Computed values

* zirconium telluride ZrTe in P-6m2, -0.75% equibiaxial strain in (0001): MACE-MPA-0 (machine-learned potential) (remark: without LO-TO splitting) maximum zone-center phonon frequency (no LO-TO splitting) 195 1/cm
* scandium telluride Sc2Te3 in R-3m: SevenNet-l3i5+D3(BJ) (machine-learned potential) ΔHf -1.21 eV/atom
* wurtzite ZnTe in P63mc: GW (G0W0 from PBE) calculated energy band gap 1.94 eV; vs measured: ZnTe (P63mc): band gap = 2.3 eV (nanostructure, micro-photoluminescence of single nanowires at room temperature)
* lanthanum yttrium aluminum oxide LaY2AlO6 in Cm: MACE-MPA-0+D3(BJ) (machine-learned potential) cell volume per atom 13.7 Å³/atom
* K2BiSbO6 in R3: DFT (PBE) cell volume per atom 17.0 Å³/atom
* manganese iron gallium silicide Mn3Fe3GaSi in R3m: MACE-MPA-0 (machine-learned potential) minimum optical phonon frequency ω_min at the Γ point (imaginary modes negative) 124.4 1/cm
* TeS2 in P43212: DFT (PBE) density 3.752 g/cm³, ⟨dNN⟩ 2.415 Å, a 6.201 Å, c lattice constant 8.827 Å, first-shell ⟨d⟩ at the S site 2.415 Å
* WMoS4, sheet, +1% uniaxial strain along a shortest lattice vector: AM05 ionization potential 5.77 eV